Simulation summary

compound  space group  case  theory  remark  computed E_g [eV]  experimental value
AgAuSn2  No. 11  (001) surface, 14.1 Å thick film  PBEsol  -  0.00  -
ordered Ta0.5Nb0.5B  No. 123  -  WC  -  0.00  -
F3Y  No. 165  (0001) surface, 10.4 Å thick film  LDA  -  7.19  -
MnFe2Ga  Immm  (010) surface, 10.0 Å film  HSE06  -  0.00  -
AgCuSnTe3  No. 11  (010) surface, 8.6 Å thick film  PBEsol  -  0.00  -
Cu2GeSSeTe  No. 1  -  HSE06  -  0.00  -
Mn2NiRhSe8  No. 12  -  PBEsol  not the ground state  0.00  -
Fe4Pd2Pt3  No. 12  (100) surface, 8.0 Å thick film  HSE12s  -  0.00  -
chalcopyrite AlLiTe2  -  (110) surface, 6.7 Å thick film  TASK  -  2.88  -
ScInSe2  R3m  -  HSE06  -  0.51  -
Hf2S3TaTe3  No. 8  2D slab, 2-layer-thick film  rVV10  -  0.00  -
Au2Ga5  -  (001)-oriented slab, ~10 Å thick, indexed on the ordered crystal's axes, outermost Au replaced by Cu  LDA  -  0.00  -
FeIr4Ru4  No. 139  (101) surface, 10.2 Å thick film  PBEsol+DMFT  -  0.00  -
GaMg4Sn  -  (101)-oriented slab, slab thickness ca. 11 Å, Miller indices {111} in the underlying cubic lattice, Li substitution at the outermost Mg positions  r²SCAN  -  0.00  -
Y5RuCu4  -  (110) film, about 7 Å thick, with Pd for the outermost Cu  HSE06  -  0.00  -
S2Ti  No. 12  2D slab, 4-layer-thick film  HSE06+D3(BJ)  -  0.59  S2Ti (P-3m1): band gap = 1.0 eV (film, 1 layer, ARPES)
Br5Cs2FRe  No. 107  -  HISS  not the ground state  3.57  -
Ca2BiSb  R3m  (11-20) surface, 7.3 Å film  HSE06  -  0.22  -
CN2VW2  No. 187  (11-20) surface, 8.5 Å thick film  r²SCAN  -  0.00  -
Cu3Al4  R-3m  (11-20) surface, 7.0 Å film  r2SCAN+D3(BJ)  -  0.00  -
Ca2GeP2  No. 36  (100) surface, 5.7 Å thick film  PBEsol+D3(BJ)  -  0.00  -
Al8CoRhRu6  No. 65  -  LDA  -  0.00  -
YRu2  P63/mmc  (10-10) surface, 13.5 Å film  HSE06  -  0.00  bulk YRu2 (C14, P63/mmc): band gap = 0 eV (a metal, no gap)
Mn3Fe5  Pmm2  -  LDA  -  0.00  -